First-principles data

When Co<sub>6</sub>Ga<sub>5</sub> (space group C2/m, no. 12) is calculated with r2SCAN meta-GGA, the Co 3d partial density of states at the Fermi level per eV per Co atom is 0.38, the Ga 4s partial density of states at the Fermi level per eV per Ga atom is 0.028 and the Ga 4p partial density of states at the Fermi level per eV per Ga atom is 0.16. We ran r2SCAN+rVV10 on CdSbI (space group P2<sub>1</sub>/m, no. 11) and found that its elastic stiffness constant C<sub>44</sub> is 15.4 GPa, its elastic stiffness constant C<sub>55</sub> is 6.7 GPa, its elastic stiffness constant C<sub>66</sub> is 7.6 GPa, its elastic stiffness constant C<sub>15</sub> is 7.1 GPa, its elastic stiffness constant C<sub>25</sub> is 3.9 GPa and its elastic stiffness constant C<sub>35</sub> is 4.3 GPa. We ran HSE06 hybrid DFT on CsNiCl3 (space group P63/mmc) and found that its calculated direct gap E<sub>g</sub>^dir is 4.47 eV. In experiments on CsNiCl3 (P63/mmc), the optical gap is 3.51 eV (powder, diffuse reflectance). When Cr<sub>2</sub>MnSi<sub>6</sub> (space group C222, no. 21) is calculated with r2SCAN meta-GGA, the avg. Bader vol. (Cr) is 9.9 Å3, the avg. Bader vol. (Mn) is 10.4 Å3 and the avg. Bader vol. (Si) is 12.4 Å3. When Ag<sub>2</sub>Ga<sub>10</sub>Sn (space group Fmmm, no. 69) is calculated with r2SCAN meta-GGA, the energy width ΔE of the hyperbolic window is 0.00 eV and the mean imaginary dielectric constant ε₂ due to interband transitions at wavelengths of 800 to 2500 nm is 113. When Zr<sub>2</sub>Ni<sub>3</sub>Sn<sub>2</sub> (space group R3m, no. 160) is calculated with r2SCAN meta-GGA, the D(E<sub>F</sub>) is 0.42 per eV per atom. When AcFeN<sub>3</sub> (space group C2/m, no. 12) is calculated with r2SCAN meta-GGA, the cell volume per atom is 17 Å³/atom. When Ba<sub>4</sub>Si<sub>2</sub>Te<sub>5</sub>Se<sub>3</sub> (space group P1, no. 1) is calculated with r2SCAN+rVV10, the energy offset between the first and second valence bands is 0.23 eV.